Computed values

InAl2BP4 (R3m) / mBEEF / computed minimum vertical band gap: 0.571 eV
ruarsite (RuAsS) (P21/c) / B1WC / computed minimum vertical band gap: 2.119 eV
cubic KTO (Pm-3m) / GW (G0W0 from PBE) / computed minimum vertical band gap: 4.120 eV; vs measured: smallest direct gap = 4.15 eV (295 K, spectroscopic ellipsometry)
Hf2ZrSSe5 (Cm), -2% biaxial strain in the (001) plane / rVV10 / computed minimum vertical band gap: 1.137 eV